Calculated properties

intermetallic LaZn (Pm-3m) was studied in MACE-MPA-0 (machine-learned potential), where its average volume per atom equals 27 Å3/atom. Measurements on it find a volume of 26.37 Å³/atom (diffraction). lonsdaleite-type tin (-3% (11-20) biaxial strain) was studied in r2SCAN meta-GGA, where its electronic DOS in a window of about ±0.2 eV centered on the Fermi energy equals 0.034 states/eV per atom, its energy relative to the unstrained structure equals 18.97 meV atom⁻¹ and its average in-plane stress (σ_xx + σ_yy)/2 (tensile > 0) equals -2.903 GPa. ordered AlTe0.25Se0.25S0.5 (P3m1) was studied in MACE-MPA-0+D3(BJ) (machine-learned potential), where its average volume per atom equals 24 Å3/atom. Within DFT (PBEsol), Ge2Sb2Se2Te3 (Cm) (-1.2% (001) biaxial strain) is found to have a maximum first-shell Sb–neighbour separation r_max of 3.092 Å and a lattice strain perpendicular to the (001) planes of 0.632 %. AlAs (aluminum arsenide) (+1.5% strain along the [111] axis, no transverse cell relaxation) was studied in r²SCAN+D3(BJ), where its computed lowest direct band-gap energy E_dir equals 2.442 eV. Measurements on unstrained AlAs (F-43m) find a smallest direct gap of 3.1 eV. Within r2SCAN meta-GGA, intermetallic Au2CuSn3 (P-3m1) (+1.5% axial strain in the [0001] direction) is found to have an average volume per atom of 22 Å3/atom. ordered Sn0.25Si0.25Ge0.5 (P-4m2) (+2.4% axial strain in the [001] direction) was studied in WC, where its energy relative to the unstrained structure equals 3.057 meV atom⁻¹ and its longitudinal stress in uniaxial tension (+) or compression (−) equals 1.668 GPa. Tl3AsSe3 (R3m) was studied in DFT-LDA, where its average volume per atom equals 27 Å3/atom. In the lab, it shows a volume of 28.50 Å³/atom (diffraction). cubic barium zirconate (+1% strain along the [111] axis, no transverse cell relaxation) was studied in HSE06@PBE, where its computed lowest direct band-gap energy E_dir equals 5.193 eV. Experimentally, unstrained BaZrO3 (cubic perovskite, Pm-3m) has a smallest direct gap of 5.3 eV (Gamma-Gamma). Within r2SCAN meta-GGA, intermetallic CoFe (Pm-3m) is found to have a magnetization M of 2.4 Bohr magnetons per atom. When it is measured, the saturation moment per atom is 2.4 μB (nearly complete atomic order). Within PET-OMAD-S (machine-learned potential), GeSi2N4 (Pm) (+1.2% biaxial strain in the (100) plane) is found to have an energy relative to the unstrained structure of 3.876 meV atom⁻¹ and an average in-plane stress (σ_xx + σ_yy)/2 (tensile > 0) of 4.658 GPa. A nanosheet of NbSe2 (niobium diselenide) was studied in SevenNet-l3i5 (machine-learned potential), where its formation enthalpy equals -0.8 eV/atom.